Calculated properties

| Compound | Symmetry | Case | Theory | Remark | Result | experiment |
|---|---|---|---|---|---|---|
| ZnPbSeTe | R3m | - | PBE | - | static dielectric constant 12.0 | - |
| LuYO₃ | P3̄m1 | -0.5% biaxial strain parallel to (0001) | HSE06@PBE | - | theoretical smallest direct gap 6.274 eV | - |
| InBiSe₂Te | R3m | - | PBEsol+D3 | - | G_VRH 19.99 GPa; Young's modulus (Voigt–Reuss–Hill average) 53.41 GPa; elastic constant C11 88.92 GPa; elastic constant C12 42.22 GPa; elastic constant C13 41.84 GPa | - |
| GeSSe | - | two-dimensional structure | r2SCAN | doubtful | EA 5.56 eV | - |
| cubic strontium titanate | - | - | GW (G₀W₀@LDA) | - | theoretical electronic band gap 3.47 eV | band gap 3.2 eV (powder, photoelectrochemical photocurrent spectrum) |
| Ni₃PdGe₄ | Pm | -1% uniaxial strain parallel to [100] | PBEsol | - | mean atomic volume 13.8 Å^3/atom | - |
| L11 CoPt | R-3m | - | LDA | - | net spin moment 1.03 μB per atom | CoPt (P4/mmm): net moment 1.2 μB/atom |
| Zn₃CdMg₂O₆ | Cm | -1.5% uniaxial strain parallel to [001] | r2SCAN | - | static dielectric constant 8.0 | - |
| WNbO4 | P-421m | - | PET-OMat-S (machine-learned potential) | doubtful: it relaxed to a cell whose proportions differ from the given one's by over 8% | elastic constant C44 59.52 GPa; Poisson's ratio from the Hill-averaged bulk and shear moduli 0.342; aggregate compressional wave velocity V_P 6.219 km/s; transverse elastic wave velocity in the polycrystal 3.045 km/s; θ_D from elastic constants 437.1 K | - |
| TiHfSnPbO₆ | F4̄3m | under 9 GPa | HSE03 | - | theoretical smallest direct gap 2.824 eV | - |
| YScAlN3 | Imm2 | - | SCAN | doubtful | electron band mass 0.32 m₀ | - |
| In₂MgAs₂ | R3̄m | - | PBE | without LO-TO splitting | highest phonon wavenumber at q = 0 (without LO–TO splitting) 209 cm-1 | - |
| h-boron nitride | P6₃/mmc | +1% biaxial strain parallel to (0001) | rev-vdW-DF2 | - | lowest zone-center optical phonon frequency (negative if imaginary) 38.00 cm-1 | - |
| monoclinic zirconia | - | - | PBE | - | electron band mass 1.43 m₀ | - |
| SbBN₂ | P6̄m2 | - | LDA | - | electronic DOS in a window of about ±0.2 eV centered on the Fermi energy 0.449 states/eV per atom; mean carrier speed at the Fermi energy 4.841 10⁵ m/s | - |
| Be₂Ge | Fm3̄m | (110)-plane biaxial strain: +2.25%, cell clamped out of plane | PBEsol | - | lowest zone-center optical phonon frequency (negative if imaginary) 329.0 cm-1 | - |